Simulation summary

Compound	Symmetry	System	Theory	Remark	Atomic volume [A^3/atom]	experiment
Sc2AlN3	No. 139	(110) plane strained biaxially by -1.2%	DFT (PBE)	-	10	-
Pb2ZrTiO6	P4mm	-3% biaxial strain in the (001) plane	PET-OMat-S (machine-learned potential)	-	15	-
Sc2Pd3Al3	No. 115	(001) plane strained biaxially by +0.75%	MACE-MPA-0 (machine-learned potential)	-	17	-
rhombohedral BiFeO3	No. 161	(0001) plane strained biaxially by +1.5%	SevenNet-0 (machine-learned potential)	-	13	unstrained BiFeO3 (R3c): volume = 12.48 Å³/atom (diffraction)
BaPbTi2O6	Pmm2	-1.6% biaxial strain in the (010) plane	DFT (PBE)	doubtful: it relaxed to a cell whose proportions differ from the given one's by over 8%	14	-
CdHg3Te4	P-4m2	-	WC	-	35	-
CoZrN2Cl	No. 22	(001) plane strained biaxially by +1.2%	MACE-MPA-0 (machine-learned potential)	doubtful	15	-
TiO2	No. 62	-	DFT (PBEsol)	-	17	TiO2 (P42/mnm): volume = 10.41 Å³/atom (diffraction)